DFT results

According to TASK, MgAl$_2$O$_4$ spinel [#227] has a computed largest gap near E$_F$ of 7.832 eV and a computed electronic gap between occupied and empty levels of 7.832 eV. According to hybrid DFT (HSE06), CdGa6N2P5 [C2] (far pair) has a computed largest gap near E$_F$ of 0.449 eV and a computed electronic gap between occupied and empty levels of 0.000 eV. At the rev-vdW-DF2 level, substitutional Te on the Mg site (Te$_{\mathrm{Mg}}$) in ilmenite-type MgGeO$_3$ [#148] (1 in every 8 substituted) (remark: doubtful) shows a computed largest gap near E$_F$ of 2.067 eV. Measurements on undoped MgGeO3 (Pbca) find an optical gap of 5.68 eV (polycrystal, 295 K, diffuse reflectance). At the hybrid DFT (HSE06) level, substitutional As on the Se site (As$_{\mathrm{Se}}$) (3-fold site) in BaSiSe$_3$ [#12] (x_As = 16.7%) shows a computed largest gap near E$_F$ of 1.831 eV and a computed electronic gap between occupied and empty levels of 0.000 eV. According to hybrid DFT (HSE06), a neutral Ga vacancy in GaAl5P6 [R3] (48-atom cell) has a computed largest gap near E$_F$ of 1.516 eV, a computed electronic gap between occupied and empty levels of 0.834 eV, a total spin moment m$_s$ of the cell of 3 Bohr magnetons and a highest spin moment of any atom of 0.387 Bohr magnetons. According to hybrid DFT (HSE06), Sr2AlO3H [I4mm] has a computed largest gap near E$_F$ of 5.247 eV and a computed electronic gap between occupied and empty levels of 5.247 eV. According to HISS, Mg2Si2PAs3 [C2] has a computed largest gap near E$_F$ of 2.098 eV and a computed electronic gap between occupied and empty levels of 2.098 eV. According to hybrid DFT (HSE06), substitutional Pt on the B site (Pt$_{\mathrm{B}}$) in w-BN (1 in every 24 substituted) has a computed largest gap near E$_F$ of 2.759 eV, a computed electronic gap between occupied and empty levels of 1.212 eV, a total spin moment m$_s$ of the cell of 1 Bohr magnetons and a highest spin moment of any atom of 0.488 Bohr magnetons. In experiments on undoped BN (hexagonal, P63/mmc), the band gap is 6.4 eV (approximate). According to rMS-RPBEl, 4H-ZnS [#186] has a computed largest gap near E$_F$ of 2.601 eV and a computed electronic gap between occupied and empty levels of 2.601 eV. In the lab, it shows a band gap of 3.85 eV (4H). At the evGW@r2SCAN level, substitutional Cu on the Si site (Cu$_{\mathrm{Si}}$) in SiO$_2$ [#182] (1 in every 12 substituted) (remark: doubtful) shows a computed largest gap near E$_F$ of 4.202 eV. Experiment gives undoped SiO2 (amorphous) a band gap of 8.9 eV (approximate). According to hybrid DFT (HSE06), neutral interstitial C (C$_{\mathrm{i}}$) in K$_2$FeC$_4$O$_4$ [#70] (periodic cell with 44 atoms) has a computed largest gap near E$_F$ of 2.902 eV and a computed electronic gap between occupied and empty levels of 2.902 eV. At the DFT-LDA level, neutral interstitial O (O$_{\mathrm{i}}$) in Cs$_3$RbBr$_4$ [#139] (periodic cell with 32 atoms) shows a computed largest gap near E$_F$ of 2.559 eV and a computed electronic gap between occupied and empty levels of 2.559 eV. According to PBEsol0, α-Cu$_3$V$_2$O$_8$ [#2] has a computed largest gap near E$_F$ of 3.454 eV, a computed electronic gap between occupied and empty levels of 3.454 eV and a highest spin moment of any atom of 0.762 Bohr magnetons. When it is measured, the band gap is 2.18 eV (powder, diffuse reflectance). According to HSE12s, FrYPo$_2$ [#194] has a computed largest gap near E$_F$ of 1.760 eV and a computed electronic gap between occupied and empty levels of 1.760 eV. At the hybrid DFT (HSE06) level, Ta substituting for Sn in a sheet of SnTeS4 (1 in 12) (remark: doubtful) shows a computed largest gap near E$_F$ of 0.706 eV. According to AM05, substitutional Lu on the Ba site (Lu$_{\mathrm{Ba}}$) in BaHSI [#186] (1 in every 8 substituted) has a computed largest gap near E$_F$ of 3.127 eV and a computed electronic gap between occupied and empty levels of 0.000 eV. At the hybrid DFT (HSE06) level, substitutional As on the Si site (As$_{\mathrm{Si}}$) in akimotoite (MgSiO$_3$) (1 in every 8 substituted) shows a computed largest gap near E$_F$ of 3.471 eV, a computed electronic gap between occupied and empty levels of 1.526 eV, a total spin moment m$_s$ of the cell of 1 Bohr magnetons and a highest spin moment of any atom of 0.267 Bohr magnetons. In experiments on undoped MgSiO3 (enstatite, Pbca), the band gap is 8.8 eV (300 K, normal-incidence specular reflectance). According to DFT (PBEsol), MgHg$_2$SSe$_2$ [#36] (remark: doubtful: it relaxed to a cell whose proportions differ from the given one's by over 8%) has a computed largest gap near E$_F$ of 0.331 eV and a computed electronic gap between occupied and empty levels of 0.331 eV. At the r2SCAN+D3(BJ)-ATM level, neutral antisite Se on the S sublattice (Se$_{\mathrm{S}}$) (site 2 of 2) in Cd$_5$ZnS$_2$Se$_4$ [#8] (periodic cell with 36 atoms) shows a computed largest gap near E$_F$ of 1.305 eV and a computed electronic gap between occupied and empty levels of 1.305 eV. At the HLE17 level, GeBi2Se4 [R-3m] shows a computed largest gap near E$_F$ of 1.031 eV and a computed electronic gap between occupied and empty levels of 1.031 eV. At the GW (G0W0 from HSE06) level, substitutional As on the Sb site (As$_{\mathrm{Sb}}$) (next to 3 Al and 1 In) in In$_4$Al$_3$P$_5$Sb$_2$ [#8] (1 in every 4 substituted) shows a computed largest gap near E$_F$ of 1.320 eV and a computed electronic gap between occupied and empty levels of 1.320 eV. At the hybrid DFT (HSE06) level, a neutral In vacancy (site 1 of 2) in RbScIn2Cl6 [R3] (30-atom cell) shows a computed largest gap near E$_F$ of 2.176 eV, a computed electronic gap between occupied and empty levels of 1.213 eV, a total spin moment m$_s$ of the cell of 1 Bohr magnetons and a highest spin moment of any atom of 0.389 Bohr magnetons. According to DFT (r2SCAN), Ag$_3$AsS$_4$ [#31] (remark: doubtful) has a computed largest gap near E$_F$ of 0.854 eV. At the hybrid DFT (HSE06) level, a neutral Se vacancy (site 1 of 2) in Cu2ZnSiSSe3 [P1] (40-atom cell) (remark: doubtful) shows a computed largest gap near E$_F$ of 1.112 eV.